Pb2Sn2TeSSe2 (Pm) | HISS | electron effective mass 0.28 m_e
cubic cuprous nitride | GGA-PBEsol | lowest optical phonon at the zone centre (negative if imaginary) 89.11 cm⁻¹
GeSiCSn (P3m1), at 10 GPa | r²SCAN | density of states within about 0.2 eV of the Fermi level 0.026 states/eV per atom
selenious anhydride (No. 19) | r2SCAN+rVV10 | volume 14.3 Å³/atom [observed: SeO2 (P42/mbc): volume 14.58 Å³/atom (139 K, diffraction)]
CoFe₂ (No. 164) | r²SCAN | volume 11.4 Å³/atom
In₂SSe₂ (No. 8) | r²SCAN | formation energy -0.70 eV/atom
NiCoZr₂ (No. 11), at a pressure of 4 GPa | EAM (force field) (remark: doubtful: it relaxed to a cell whose proportions differ from the given one's by over 8%) | volume 15.6 Å³/atom
rock-salt YS (Fm-3m) | r²SCAN | density of states within about 0.4 eV of the Fermi level 0.425 states/eV per atom | shear modulus (Hill average) 47.68 GPa | Young's modulus (Hill average) 123.5 GPa | elastic constant C11 248.4 GPa | elastic constant C12 26.81 GPa | elastic constant C44 24.90 GPa [observed: shear modulus 48.88 GPa (single crystal, isotropic average of ultrasonic single-crystal elastic constants), Young's modulus 125.5 GPa (single crystal, isotropic average of ultrasonic single-crystal elastic constants), C11 250 GPa, C12 20 GPa, C44 30 GPa]
Ga2B2P3Sb (R3m) | HSE (remark: doubtful) | electron effective mass 0.34 m_e
Zn₄Hg₂S₃Se₃ (No. 156) | Stillinger-Weber (force field) | elastic constant C44 25.29 GPa | Poisson's ratio (Hill average) 0.330 | longitudinal speed of sound in a polycrystal 4.302 km/s | transverse speed of sound in a polycrystal 2.168 km/s | elastic Debye temperature 254.4 K
VNi₂AgS₄ (No. 111), -1.2% axial strain in the [110] direction | HSE (remark: doubtful) | calculated band gap 1.27 eV
Ni₆Zr₂HfSc₃ (No. 12), -1% (001) biaxial strain | GGA-PBEsol | volume 15.4 Å³/atom
Ba2SrCa (Cmmm) | rSCAN (remark: doubtful) | mean Fermi velocity 2.460 10⁵ m/s
HfIr3 (Pm-3m) | SOGGA | density of states within about 0.2 eV of the Fermi level 0.670 states/eV per atom | mean Fermi velocity 5.127 10⁵ m/s
MgRb₂CsCl₅ (No. 71), constrained to the CsRb₂MgBr₅ lattice | GGA-PBEsol | mean electronic relative permittivity 2.408 | long-wavelength refractive index (mean over directions) 1.552
Ga5PAs4 (I-4m2), +0.8% biaxial strain in the (001) plane | HSE | strain normal to the (001) plane -0.681 %